AuCrO₄ (P1̄, no. 2) / Boltzmann equation in r2SCAN+U (remark: without scattering by spins) / r2SCAN+U Boltzmann-transport phonon thermal conductivity anisotropy factor (highest/lowest direction) at T = 300 K: 2.47 / smallest principal value of the lattice thermal conductivity tensor at 300 K from the Boltzmann transport equation with r²SCAN+U: 6.10 W/m·K / r2SCAN+U BTE lattice thermal conductivity κ_lat at 300 K, averaged over x, y and z: 11.37 W/m·K / κ_l,avg at T = 300 K and grain size d = 50 nm from r²SCAN+U: 5.2 W/m·K
cobalt blue (CoAl₂O₄) / Boltzmann equation in r2SCAN+U (remark: without scattering by spins) / r2SCAN+U Boltzmann-transport phonon thermal conductivity anisotropy factor (highest/lowest direction) at T = 300 K: 1.00 / smallest principal value of the lattice thermal conductivity tensor at 300 K from the Boltzmann transport equation with r²SCAN+U: 30.69 W/m·K / r2SCAN+U BTE lattice thermal conductivity κ_lat at 300 K, averaged over x, y and z: 30.69 W/m·K
FeSbO₄ (Cmmm, no. 65) / Boltzmann equation in r2SCAN+U (remark: without scattering by spins) / r2SCAN+U Boltzmann-transport phonon thermal conductivity anisotropy factor (highest/lowest direction) at T = 300 K: 2.27 / smallest principal value of the lattice thermal conductivity tensor at 300 K from the Boltzmann transport equation with r²SCAN+U: 18.63 W/m·K / r2SCAN+U BTE lattice thermal conductivity κ_lat at 300 K, averaged over x, y and z: 29.42 W/m·K / κ_l,avg at T = 300 K and grain size d = 20 nm from r²SCAN+U: 9.52 W/m·K
Mg₃₀MnCrO₃₂ (P4/mmm, no. 123) / Boltzmann equation in r2SCAN+U (remark: without scattering by spins) / r2SCAN+U Boltzmann-transport phonon thermal conductivity anisotropy factor (highest/lowest direction) at T = 300 K: 1.12 / smallest principal value of the lattice thermal conductivity tensor at 300 K from the Boltzmann transport equation with r²SCAN+U: 21.68 W/m·K / r2SCAN+U direction-averaged lattice thermal conductivity κ_L at 300 K: 23.41 W/m·K
VO2(M1) (P21/c) / Boltzmann equation in r2SCAN+U (remark: without scattering by spins) / r2SCAN+U Boltzmann-transport phonon thermal conductivity anisotropy factor (highest/lowest direction) at T = 300 K: 1.30 / smallest principal value of the lattice thermal conductivity tensor at 300 K from the Boltzmann transport equation with r²SCAN+U: 4.73 W/m·K / r2SCAN+U direction-averaged lattice thermal conductivity κ_L at 300 K: 5.35 W/m·K; vs expt.: thermal conductivity 3.5 W/(m K) (polycrystal, 99% dense, 295 K, laser flash)
NiGaCrO₄ (P4₁22, no. 91) / Boltzmann equation in r2SCAN+U (remark: without scattering by spins) / r2SCAN+U Boltzmann-transport phonon thermal conductivity anisotropy factor (highest/lowest direction) at T = 300 K: 1.01 / smallest principal value of the lattice thermal conductivity tensor at 300 K from the Boltzmann transport equation with r²SCAN+U: 46.37 W/m·K / r2SCAN+U direction-averaged lattice thermal conductivity κ_L at 300 K: 46.82 W/m·K
Ag₂ZnMnO₄ (P2/m, no. 10) / Boltzmann equation in r2SCAN+U (remark: without scattering by spins) / r2SCAN+U Boltzmann-transport phonon thermal conductivity anisotropy factor (highest/lowest direction) at T = 300 K: 2.75 / smallest principal value of the lattice thermal conductivity tensor at 300 K from the Boltzmann transport equation with r²SCAN+U: 7.31 W/m·K / r2SCAN+U direction-averaged lattice thermal conductivity κ_L at 300 K: 13.67 W/m·K
Y₃MoO₆ (R3̄, no. 148) / Boltzmann equation in r2SCAN+U (remark: without scattering by spins) / r2SCAN+U Boltzmann-transport phonon thermal conductivity anisotropy factor (highest/lowest direction) at T = 300 K: 1.18 / smallest principal value of the lattice thermal conductivity tensor at 300 K from the Boltzmann transport equation with r²SCAN+U: 13.84 W/m·K / r2SCAN+U BTE lattice thermal conductivity κ_lat at 300 K, averaged over x, y and z: 15.53 W/m·K / κ_l,avg at T = 300 K and grain size d = 20 nm from r²SCAN+U: 4.19 W/m·K
MnAl2O4 spinel (Fd-3m) / Boltzmann equation in r2SCAN+U (remark: without scattering by spins) / r2SCAN+U Boltzmann-transport phonon thermal conductivity anisotropy factor (highest/lowest direction) at T = 300 K: 1.00 / smallest principal value of the lattice thermal conductivity tensor at 300 K from the Boltzmann transport equation with r²SCAN+U: 18.74 W/m·K / r2SCAN+U BTE lattice thermal conductivity κ_lat at 300 K, averaged over x, y and z: 18.74 W/m·K